First-principles data

monoclinic NaVWSbO8 (P2) was studied in r²SCAN+U, where its V/N equals 11.3 Å^3/atom.

Within r2SCAN, orthorhombic CuGaO2 (copper gallium oxide) (Pna2_1) is found to have a V/N of 11.9 Å^3/atom. Measurements on it find a volume of 11.90 Å³/atom (293 K, diffraction).